Calculated properties

With a Pourbaix diagram (r2SCAN, with tabulated energies of ions and oxides), we obtain for Ruddlesden–Popper Sr3Ti2O7 (I4/mmm) (pH: 7, window: pH) a Pourbaix decomposition energy at pH 7 and 1.23 V of 0.25 eV per atom, a proportion of atoms other than O and H forming aqueous or gaseous species at 1.23 V and pH 7 of 60 % and a volume of O-bearing solid corrosion products normalized to the volume of material consumed (pH 7, 1.23 V) of 0.4.